NbRh2Al [P4/mmm] by DFT-PBEsol => orientation-averaged ρλ product 8.247 10⁻¹⁶ Ω m², basal-plane resistivity scaling figure of merit (ρ0λ) 8.216 10⁻¹⁶ Ω m², ρ × λ parallel to the c axis 8.311 10⁻¹⁶ Ω m², Poisson's ratio (Hill) 0.287, polycrystalline longitudinal sound velocity 6.335 km s⁻¹, S-wave velocity of the polycrystalline material 3.462 km s⁻¹
cubic Rh6SnSb [Fm-3m] by DFT-PBEsol => mean atomic volume 14.9 A^3/atom
trigonal ordered AlP0.5As0.5 [P3m1], biaxial ε∥ = +2.4%, (0001) plane by DFT-PBEsol => lowest q = 0 optical phonon frequency ν_opt (minus sign if imaginary) 84.43 cm⁻¹, lattice thermal conductivity (κxx + κyy + κzz)/3 at 300 K 42.82 W m-1 K-1, in-plane (⊥ c) lattice thermal conductivity at 300 K 48.15 W m-1 K-1, lattice thermal conductivity κL along c at 300 K 32.16 W m-1 K-1, lattice thermal conductivity (κxx + κyy + κzz)/3 at 300 K with one isotope per element 42.82 W m-1 K-1
trigonal CaAg2Se2 [P-3m1] by vdW-DF-C09 => computed energy band gap 0.67 eV
orthorhombic carborundum [Pmm2] by DFT-PBEsol (remark: without LO-TO splitting) => highest phonon wavenumber at q = 0 (without LO–TO splitting) 877 cm⁻¹ [experimental value: SiC (3-layer polytype, F-43m): highest zone-centre phonon 795 cm⁻¹ (Raman)]
rhombohedral LaPd2Au [R-3m] by DFT-PBEsol => second-order elastic constant C13 49.36 GPa, second-order elastic constant C33 102.5 GPa, second-order elastic constant C44 14.54 GPa, ħω_p (directional average) 4.883 eV, in-plane Drude plasma frequency 5.433 eV, intraband plasma energy for polarisation parallel to the c axis 3.537 eV
monoclinic Ag2B2SSe3 [C2] by PET-OMat-S (machine-learned potential) => heat of formation -0.11 eV atom⁻¹
trigonal InGa4AlSb6 [P3m1] by DFT-r2SCAN => heat of formation -0.23 eV atom⁻¹
TlNbO3 [P4mm] by DFT-HSE06 => mean atomic volume 16.6 A^3/atom
Ir4As4TeSe3 [R3] by DFT-PBEsol => mean atomic volume 18.0 A^3/atom
cubic diamond (carbon), -2.4% uniaxial strain parallel to [111] by DFT-PBEsol => lowest q = 0 optical phonon frequency ν_opt (minus sign if imaginary) 1316 cm⁻¹, lattice thermal conductivity (κxx + κyy + κzz)/3 at 300 K 2538 W m-1 K-1, in-plane (⊥ c) lattice thermal conductivity at 300 K 2482 W m-1 K-1, lattice thermal conductivity κL along c at 300 K 2650 W m-1 K-1, lattice thermal conductivity (κxx + κyy + κzz)/3 at 300 K with one isotope per element 3451 W m-1 K-1 [experimental value: unstrained C (Fd-3m): thermal conductivity 2400 W/(m K) (single crystal, 295 K); unstrained C (diamond, Fd-3m): thermal conductivity 2000 W/(m K) (type I)]
CoNiAgIr [Pmm2] by DFT-r2SCAN (remark: without LO-TO splitting) => highest phonon wavenumber at q = 0 (without LO–TO splitting) 244 cm⁻¹
omega-titanium, under uniaxial strain of +2.4% in the [1-100] direction, other dimensions fixed by DFT-r2SCAN => average electron speed at the Fermi level 2.047 10⁵ m/s, strain energy per atom 6.291 meV per atom, uniaxial stress (tension positive) 4.889 GPa
TiTaNbRh [F-43m] by DFT-r2SCAN (remark: doubtful: two programs disagree under PBEsol) => dimensionless electron–phonon coupling λel-ph 0.449
tetragonal Ti2SiGeO8 [I-4m2], in the unit cell of Sn2SiGeO8 by HLE17 => computed minimum direct band gap 2.106 eV
rhombohedral CdZn4S3Te2 [R3m], biaxial ε∥ = +1.5%, (11-20) plane by DFT-PBEsol => strain energy per atom 3.546 meV per atom, average in-plane stress (tensile positive) 1.596 GPa